1. F3Mg2PSn (No. 123): LDA volume 16.9 Å³/atom
2. PtAgCu2 (R3m): SevenNet-l3i5 (machine-learned potential) ΔEf 0.01 eV/atom
3. Ca2ClN (No. 166), -3% uniaxial strain along [0001]: PBE+D3(BJ) strain energy per atom 5.636 meV/atom, uniaxial stress (tension positive) -3.220 GPa
4. Ge2HfO8Zr (No. 82), -2.25% biaxial strain in the (001) plane: HSE06@PBE computed energy gap 6.04 eV
5. B2 CuPd (No. 221): PBEsol volume 13.0 Å³/atom; vs measured: volume 13.34 Å³/atom (diffraction)
6. cobalt nickel platinum silicide (Co2Ni2PtSi3) (No. 6), on the lattice of Co2Ni2GeSi3: revPBE D(E) averaged from about 0.2 eV below to about 0.2 eV above EF 0.827 states/eV per atom, spin polarization near the Fermi level -9.47 %, max. atomic spin moment ms 0.505 μB
7. W4S3Se5 (P3m1), P3m1 order with 30% unlike pairs: r2SCAN (remark: doubtful: it includes the strain energy of another functional's geometry) ΔEf -0.69 eV/atom
8. intermetallic FeNi9 (No. 187): revPBE D(E) averaged from about 0.2 eV below to about 0.2 eV above EF 1.710 states/eV per atom, spin polarization near the Fermi level -80.27 %, max. atomic spin moment ms 2.533 μB; vs measured: Fe0.1Ni0.9 (alloy, Fm-3m): ordered moment 2.58 μB (polycrystal, for Fe, 298 K, disordered, neutron scattering)
9. La4Zr3O12 (R-3), +1% biaxial strain in the (0001) plane, other dimensions held: PBEsol hole effective mass (harmonic mean over directions) 1.087 mₑ, strain energy per atom 3.304 meV/atom, avg. in-plane stress (+ = tension) 4.195 GPa
10. intermetallic ZrYAg6 (No. 166): PBEsol density 9.214 g/cm³, mean nearest-neighbor separation 2.837 Å, a 4.720 Å, unit cell dimension c 23.19 Å, avg. NN distance at the Zr site (8 neighbors) 2.863 Å
11. mercury bromide (HgBr) (No. 139): optB88-vdW computed energy gap 1.79 eV
12. thallium rubidium bismuth iodide (Tl2RbBiI6) (No. 225): SevenNet-0 (machine-learned potential) volume 54.2 Å³/atom